a learned potential, harmonic, on a structure that the potential relaxed and DFT didn't run on hexagonal Zr5Al3N (P63/mcm, no. 193) finished: lowest zone-center optical phonon frequency (MLIP, imaginary shown as negative) = -4 cm-1, ω_max(Γ) (MLIP, no LO-TO splitting) = 578 cm-1, lowest cell-doubling zone-boundary phonon frequency (MLIP, imaginary modes shown as negative) = 30 cm-1, highest phonon frequency from a machine-learned interatomic potential = 580 cm-1
a learned potential, harmonic, on a structure that the potential relaxed and DFT didn't run on Ca3Zn2Ga4 (P-62m) finished: lowest zone-center optical phonon frequency (MLIP, imaginary shown as negative) = 91 cm-1, ω_max(Γ) (MLIP, no LO-TO splitting) = 206 cm-1, lowest cell-doubling zone-boundary phonon frequency (MLIP, imaginary modes shown as negative) = -67 cm-1, imaginary soft-mode frequency from an ML potential (most negative value, 0 if none) = -67 cm-1, highest phonon frequency from a machine-learned interatomic potential = 237 cm-1
a learned potential, harmonic, on a structure that the potential relaxed and DFT didn't run on monoclinic TeS2O8 (P2/c, no. 13) finished: lowest zone-center optical phonon frequency (MLIP, imaginary shown as negative) = -44 cm-1, ω_max(Γ) (MLIP, no LO-TO splitting) = 1424 cm-1, lowest cell-doubling zone-boundary phonon frequency (MLIP, imaginary modes shown as negative) = -72 cm-1, imaginary soft-mode frequency from an ML potential (most negative value, 0 if none) = -72 cm-1, highest phonon frequency from a machine-learned interatomic potential = 1436 cm-1
a learned potential, harmonic, on a structure that the potential relaxed and DFT didn't run on rhombohedral Y2Mo3O12 (R-3c, no. 167) finished: lowest zone-center optical phonon frequency (MLIP, imaginary shown as negative) = 21 cm-1, ω_max(Γ) (MLIP, no LO-TO splitting) = 996 cm-1, lowest cell-doubling zone-boundary phonon frequency (MLIP, imaginary modes shown as negative) = 13 cm-1, imaginary soft-mode frequency from an ML potential (most negative value, 0 if none) = 0 cm-1, highest phonon frequency from a machine-learned interatomic potential = 1000 cm-1, ⟨ω_ph⟩ (ML potential) = 370 cm-1
a learned potential, harmonic, on a structure that the potential relaxed and DFT didn't run on tetragonal MnMoO4 (I41/a, no. 88) finished: lowest zone-center optical phonon frequency (MLIP, imaginary shown as negative) = 118 cm-1, ω_max(Γ) (MLIP, no LO-TO splitting) = 870 cm-1, lowest cell-doubling zone-boundary phonon frequency (MLIP, imaginary modes shown as negative) = 46 cm-1, imaginary soft-mode frequency from an ML potential (most negative value, 0 if none) = 0 cm-1, highest phonon frequency from a machine-learned interatomic potential = 902 cm-1, ⟨ω_ph⟩ (ML potential) = 362 cm-1 [observed: MnMoO4 (C2/m): highest zone-centre phonon = 944 cm⁻¹ (powder, Raman spectroscopy)]
a learned potential, harmonic, on a structure that the potential relaxed and DFT didn't run on orthorhombic Ta7NiSi4 (Amm2, no. 38) finished: lowest zone-center optical phonon frequency (MLIP, imaginary shown as negative) = 94 cm-1, ω_max(Γ) (MLIP, no LO-TO splitting) = 455 cm-1, lowest cell-doubling zone-boundary phonon frequency (MLIP, imaginary modes shown as negative) = 61 cm-1, imaginary soft-mode frequency from an ML potential (most negative value, 0 if none) = 0 cm-1, highest phonon frequency from a machine-learned interatomic potential = 455 cm-1, ⟨ω_ph⟩ (ML potential) = 214 cm-1
a learned potential, harmonic, on a structure that the potential relaxed and DFT didn't run on tetragonal Tl2In4SnSe8 (P4, no. 75) finished: lowest zone-center optical phonon frequency (MLIP, imaginary shown as negative) = 23 cm-1, ω_max(Γ) (MLIP, no LO-TO splitting) = 244 cm-1, lowest cell-doubling zone-boundary phonon frequency (MLIP, imaginary modes shown as negative) = 10 cm-1, imaginary soft-mode frequency from an ML potential (most negative value, 0 if none) = 0 cm-1, highest phonon frequency from a machine-learned interatomic potential = 244 cm-1, ⟨ω_ph⟩ (ML potential) = 114 cm-1
a learned potential, harmonic, on a structure that the potential relaxed and DFT didn't run on β-Mo2N finished: lowest zone-center optical phonon frequency (MLIP, imaginary shown as negative) = 83 cm-1, ω_max(Γ) (MLIP, no LO-TO splitting) = 649 cm-1, lowest cell-doubling zone-boundary phonon frequency (MLIP, imaginary modes shown as negative) = 71 cm-1, imaginary soft-mode frequency from an ML potential (most negative value, 0 if none) = 0 cm-1, highest phonon frequency from a machine-learned interatomic potential = 649 cm-1, ⟨ω_ph⟩ (ML potential) = 308 cm-1
a learned potential, harmonic, on a structure that the potential relaxed and DFT didn't run on K11Bi5O12 (Cm), element: Bi finished: lowest zone-center optical phonon frequency (MLIP, imaginary shown as negative) = 44 cm-1, ω_max(Γ) (MLIP, no LO-TO splitting) = 602 cm-1, lowest cell-doubling zone-boundary phonon frequency (MLIP, imaginary modes shown as negative) = 31 cm-1, imaginary soft-mode frequency from an ML potential (most negative value, 0 if none) = 0 cm-1, highest phonon frequency from a machine-learned interatomic potential = 612 cm-1, ⟨ω_ph⟩ (ML potential) = 214 cm-1
a learned potential, harmonic, on a structure that the potential relaxed and DFT didn't run on orthorhombic HfGeMoN4 (C2221, no. 20) finished: lowest zone-center optical phonon frequency (MLIP, imaginary shown as negative) = 84 cm-1, ω_max(Γ) (MLIP, no LO-TO splitting) = 856 cm-1, lowest cell-doubling zone-boundary phonon frequency (MLIP, imaginary modes shown as negative) = 62 cm-1, imaginary soft-mode frequency from an ML potential (most negative value, 0 if none) = 0 cm-1, highest phonon frequency from a machine-learned interatomic potential = 856 cm-1, ⟨ω_ph⟩ (ML potential) = 408 cm-1
a learned potential, harmonic, on a structure that the potential relaxed and DFT didn't run on cubic RhB (F-43m, no. 216) finished: lowest zone-center optical phonon frequency (MLIP, imaginary shown as negative) = 587 cm-1, ω_max(Γ) (MLIP, no LO-TO splitting) = 587 cm-1, lowest cell-doubling zone-boundary phonon frequency (MLIP, imaginary modes shown as negative) = 67 cm-1, imaginary soft-mode frequency from an ML potential (most negative value, 0 if none) = 0 cm-1, highest phonon frequency from a machine-learned interatomic potential = 671 cm-1, ⟨ω_ph⟩ (ML potential) = 357 cm-1
a learned potential, harmonic, on a structure that the potential relaxed and DFT didn't run on cubic Zr3Ti2TaO (Fd-3m, no. 227), element: Ta finished: lowest zone-center optical phonon frequency (MLIP, imaginary shown as negative) = 19 cm-1, ω_max(Γ) (MLIP, no LO-TO splitting) = 375 cm-1, lowest cell-doubling zone-boundary phonon frequency (MLIP, imaginary modes shown as negative) = 19 cm-1, imaginary soft-mode frequency from an ML potential (most negative value, 0 if none) = 0 cm-1, highest phonon frequency from a machine-learned interatomic potential = 375 cm-1, ⟨ω_ph⟩ (ML potential) = 186 cm-1
a learned potential, harmonic, on a structure that the potential relaxed and DFT didn't run on tetragonal AgGa2Al2 (I4/mmm, no. 139) finished: lowest zone-center optical phonon frequency (MLIP, imaginary shown as negative) = 28 cm-1, ω_max(Γ) (MLIP, no LO-TO splitting) = 286 cm-1, lowest cell-doubling zone-boundary phonon frequency (MLIP, imaginary modes shown as negative) = -4 cm-1, highest phonon frequency from a machine-learned interatomic potential = 294 cm-1
a learned potential, harmonic, on a structure that the potential relaxed and DFT didn't run on Ba2Hf2(O2)F10 (C2/m) finished: lowest zone-center optical phonon frequency (MLIP, imaginary shown as negative) = 77 cm-1, ω_max(Γ) (MLIP, no LO-TO splitting) = 898 cm-1, lowest cell-doubling zone-boundary phonon frequency (MLIP, imaginary modes shown as negative) = 39 cm-1, imaginary soft-mode frequency from an ML potential (most negative value, 0 if none) = 0 cm-1, highest phonon frequency from a machine-learned interatomic potential = 898 cm-1, ⟨ω_ph⟩ (ML potential) = 276 cm-1
a learned potential, harmonic, on a structure that the potential relaxed and DFT didn't run on YRe2SiC (Cmcm) finished: lowest zone-center optical phonon frequency (MLIP, imaginary shown as negative) = -31 cm-1, ω_max(Γ) (MLIP, no LO-TO splitting) = 865 cm-1, lowest cell-doubling zone-boundary phonon frequency (MLIP, imaginary modes shown as negative) = -113 cm-1, imaginary soft-mode frequency from an ML potential (most negative value, 0 if none) = -113 cm-1, highest phonon frequency from a machine-learned interatomic potential = 865 cm-1
a learned potential, harmonic, on a structure that the potential relaxed and DFT didn't run on rhombohedral Na9Li3Fe6P8O32 (R3, no. 146) finished: lowest zone-center optical phonon frequency (MLIP, imaginary shown as negative) = 60 cm-1, ω_max(Γ) (MLIP, no LO-TO splitting) = 1146 cm-1, lowest cell-doubling zone-boundary phonon frequency (MLIP, imaginary modes shown as negative) = 50 cm-1, imaginary soft-mode frequency from an ML potential (most negative value, 0 if none) = 0 cm-1, highest phonon frequency from a machine-learned interatomic potential = 1147 cm-1, ⟨ω_ph⟩ (ML potential) = 433 cm-1
a learned potential, harmonic, on a structure that the potential relaxed and DFT didn't run on rhombohedral La3YGa4O12 (R3c, no. 161) finished: lowest zone-center optical phonon frequency (MLIP, imaginary shown as negative) = 51 cm-1, ω_max(Γ) (MLIP, no LO-TO splitting) = 745 cm-1, lowest cell-doubling zone-boundary phonon frequency (MLIP, imaginary modes shown as negative) = 65 cm-1, imaginary soft-mode frequency from an ML potential (most negative value, 0 if none) = 0 cm-1, highest phonon frequency from a machine-learned interatomic potential = 745 cm-1, ⟨ω_ph⟩ (ML potential) = 331 cm-1
a learned potential, harmonic, on a structure that the potential relaxed and DFT didn't run on monoclinic Ni7BeGe4 (Pm, no. 6), element: Be finished: lowest zone-center optical phonon frequency (MLIP, imaginary shown as negative) = 68 cm-1, ω_max(Γ) (MLIP, no LO-TO splitting) = 361 cm-1, lowest cell-doubling zone-boundary phonon frequency (MLIP, imaginary modes shown as negative) = 28 cm-1, imaginary soft-mode frequency from an ML potential (most negative value, 0 if none) = 0 cm-1, highest phonon frequency from a machine-learned interatomic potential = 373 cm-1, ⟨ω_ph⟩ (ML potential) = 188 cm-1
a learned potential, harmonic, on a structure that the potential relaxed and DFT didn't run on PdBrCl (Cmcm) finished: lowest zone-center optical phonon frequency (MLIP, imaginary shown as negative) = 17 cm-1, ω_max(Γ) (MLIP, no LO-TO splitting) = 325 cm-1, lowest cell-doubling zone-boundary phonon frequency (MLIP, imaginary modes shown as negative) = -5 cm-1, highest phonon frequency from a machine-learned interatomic potential = 340 cm-1
a learned potential, harmonic, on a structure that the potential relaxed and DFT didn't run on rhombohedral Li2CaSn2Te4 (R-3m, no. 166), element: Sn finished: lowest zone-center optical phonon frequency (MLIP, imaginary shown as negative) = 36 cm-1, ω_max(Γ) (MLIP, no LO-TO splitting) = 307 cm-1, lowest cell-doubling zone-boundary phonon frequency (MLIP, imaginary modes shown as negative) = 21 cm-1, imaginary soft-mode frequency from an ML potential (most negative value, 0 if none) = 0 cm-1, highest phonon frequency from a machine-learned interatomic potential = 334 cm-1, ⟨ω_ph⟩ (ML potential) = 135 cm-1
a learned potential, harmonic, on a structure that the potential relaxed and DFT didn't run on tetragonal NbVO5 (P4/n, no. 85) finished: lowest zone-center optical phonon frequency (MLIP, imaginary shown as negative) = 77 cm-1, ω_max(Γ) (MLIP, no LO-TO splitting) = 982 cm-1, lowest cell-doubling zone-boundary phonon frequency (MLIP, imaginary modes shown as negative) = 64 cm-1, imaginary soft-mode frequency from an ML potential (most negative value, 0 if none) = 0 cm-1, highest phonon frequency from a machine-learned interatomic potential = 1036 cm-1, ⟨ω_ph⟩ (ML potential) = 398 cm-1
a learned potential, harmonic, on a structure that the potential relaxed and DFT didn't run on LiCaPbInSe4 (Imma) finished: lowest zone-center optical phonon frequency (MLIP, imaginary shown as negative) = 25 cm-1, ω_max(Γ) (MLIP, no LO-TO splitting) = 268 cm-1, lowest cell-doubling zone-boundary phonon frequency (MLIP, imaginary modes shown as negative) = 28 cm-1, imaginary soft-mode frequency from an ML potential (most negative value, 0 if none) = 0 cm-1, highest phonon frequency from a machine-learned interatomic potential = 286 cm-1, ⟨ω_ph⟩ (ML potential) = 128 cm-1
a learned potential, harmonic, on a structure that the potential relaxed and DFT didn't run on rhombohedral BiFeF6 (R3, no. 146) finished: lowest zone-center optical phonon frequency (MLIP, imaginary shown as negative) = -35 cm-1, ω_max(Γ) (MLIP, no LO-TO splitting) = 578 cm-1, lowest cell-doubling zone-boundary phonon frequency (MLIP, imaginary modes shown as negative) = -38 cm-1, imaginary soft-mode frequency from an ML potential (most negative value, 0 if none) = -57 cm-1, highest phonon frequency from a machine-learned interatomic potential = 614 cm-1
a learned potential, harmonic, on a structure that the potential relaxed and DFT didn't run on orthorhombic Na3C6S (Pmmn, no. 59) finished: lowest zone-center optical phonon frequency (MLIP, imaginary shown as negative) = 15 cm-1, ω_max(Γ) (MLIP, no LO-TO splitting) = 1489 cm-1, lowest cell-doubling zone-boundary phonon frequency (MLIP, imaginary modes shown as negative) = -48 cm-1, imaginary soft-mode frequency from an ML potential (most negative value, 0 if none) = -48 cm-1, highest phonon frequency from a machine-learned interatomic potential = 1495 cm-1
a learned potential, harmonic, on a structure that the potential relaxed and DFT didn't run on WO3 (P31m) finished: lowest zone-center optical phonon frequency (MLIP, imaginary shown as negative) = 92 cm-1, ω_max(Γ) (MLIP, no LO-TO splitting) = 1015 cm-1, lowest cell-doubling zone-boundary phonon frequency (MLIP, imaginary modes shown as negative) = -33 cm-1, imaginary soft-mode frequency from an ML potential (most negative value, 0 if none) = -33 cm-1, highest phonon frequency from a machine-learned interatomic potential = 1065 cm-1
a learned potential, harmonic, on a structure that the potential relaxed and DFT didn't run on Be6Al (R-3) finished: lowest zone-center optical phonon frequency (MLIP, imaginary shown as negative) = 208 cm-1, ω_max(Γ) (MLIP, no LO-TO splitting) = 616 cm-1, lowest cell-doubling zone-boundary phonon frequency (MLIP, imaginary modes shown as negative) = -55 cm-1, imaginary soft-mode frequency from an ML potential (most negative value, 0 if none) = -95 cm-1, highest phonon frequency from a machine-learned interatomic potential = 641 cm-1
a learned potential, harmonic, on a structure that the potential relaxed and DFT didn't run on tetragonal Ba6Hf5TiO18 (P4/mmm, no. 123) finished: lowest zone-center optical phonon frequency (MLIP, imaginary shown as negative) = 19 cm-1, ω_max(Γ) (MLIP, no LO-TO splitting) = 845 cm-1, lowest cell-doubling zone-boundary phonon frequency (MLIP, imaginary modes shown as negative) = 22 cm-1, imaginary soft-mode frequency from an ML potential (most negative value, 0 if none) = 0 cm-1, highest phonon frequency from a machine-learned interatomic potential = 847 cm-1, ⟨ω_ph⟩ (ML potential) = 290 cm-1
a learned potential, harmonic, on a structure that the potential relaxed and DFT didn't run on monoclinic FeNbO4 (P21/c, no. 14) finished: lowest zone-center optical phonon frequency (MLIP, imaginary shown as negative) = -79 cm-1, ω_max(Γ) (MLIP, no LO-TO splitting) = 855 cm-1, lowest cell-doubling zone-boundary phonon frequency (MLIP, imaginary modes shown as negative) = -64 cm-1, imaginary soft-mode frequency from an ML potential (most negative value, 0 if none) = -79 cm-1, highest phonon frequency from a machine-learned interatomic potential = 857 cm-1 [observed: FeNbO4 (monoclinic, ordered wolframite type, P2/c): highest zone-centre phonon = 818 cm⁻¹ (powder, Raman)]
a learned potential, harmonic, on a structure that the potential relaxed and DFT didn't run on cubic Ti3ZnN (Pm-3m, no. 221) finished: lowest zone-center optical phonon frequency (MLIP, imaginary shown as negative) = 174 cm-1, ω_max(Γ) (MLIP, no LO-TO splitting) = 687 cm-1, lowest cell-doubling zone-boundary phonon frequency (MLIP, imaginary modes shown as negative) = -28 cm-1, imaginary soft-mode frequency from an ML potential (most negative value, 0 if none) = -28 cm-1, highest phonon frequency from a machine-learned interatomic potential = 687 cm-1
a learned potential, harmonic, on a structure that the potential relaxed and DFT didn't run on AlCr12Rh7O48 (R3) finished: lowest zone-center optical phonon frequency (MLIP, imaginary shown as negative) = 53 cm-1, ω_max(Γ) (MLIP, no LO-TO splitting) = 1039 cm-1, lowest cell-doubling zone-boundary phonon frequency (MLIP, imaginary modes shown as negative) = 32 cm-1, imaginary soft-mode frequency from an ML potential (most negative value, 0 if none) = 0 cm-1, highest phonon frequency from a machine-learned interatomic potential = 1040 cm-1, ⟨ω_ph⟩ (ML potential) = 430 cm-1
a learned potential, harmonic, on a structure that the potential relaxed and DFT didn't run on rhombohedral Na3Mg6ScP6O24 (R-3c, no. 167), element: Mg finished: lowest zone-center optical phonon frequency (MLIP, imaginary shown as negative) = 31 cm-1, ω_max(Γ) (MLIP, no LO-TO splitting) = 1171 cm-1, lowest cell-doubling zone-boundary phonon frequency (MLIP, imaginary modes shown as negative) = 49 cm-1, imaginary soft-mode frequency from an ML potential (most negative value, 0 if none) = 0 cm-1, highest phonon frequency from a machine-learned interatomic potential = 1192 cm-1, ⟨ω_ph⟩ (ML potential) = 485 cm-1
a learned potential, harmonic, on a structure that the potential relaxed and DFT didn't run on monoclinic Y4Cr2NbSbO14 (C2/m, no. 12), element: Y finished: lowest zone-center optical phonon frequency (MLIP, imaginary shown as negative) = 56 cm-1, ω_max(Γ) (MLIP, no LO-TO splitting) = 850 cm-1, lowest cell-doubling zone-boundary phonon frequency (MLIP, imaginary modes shown as negative) = 63 cm-1, imaginary soft-mode frequency from an ML potential (most negative value, 0 if none) = 0 cm-1, highest phonon frequency from a machine-learned interatomic potential = 862 cm-1, ⟨ω_ph⟩ (ML potential) = 370 cm-1